DFT results

Q: What does PBE give for galenobismutite (PbBi₂S₄) (remark: it relaxed far from the starting structure)?
A: The atomic volume is 27 Å³ per atom.
Experiment gives it a volume of 25.03 Å³/atom (diffraction).

Task: estimate the revTPSS result for hydrophilite (CaCl₂).
Answer: atomic volume 29 Å³ per atom
In experiments on it, the volume is 28.09 Å³/atom (diffraction).

Task: estimate the BLYP result for NbSe₃ (niobium selenide) (P2₁/m, #11) (remark: it relaxed far from the starting structure).
Answer: atomic volume 44 Å³ per atom
As measured, it has a volume of 21.24 Å³/atom (diffraction).

Task: estimate the RPBE result for TlAgTe₂ (thallium silver telluride) (I4̄m2, #119).
Answer: atomic volume 32 Å³ per atom
Experiment gives it a volume of 29.23 Å³/atom (diffraction).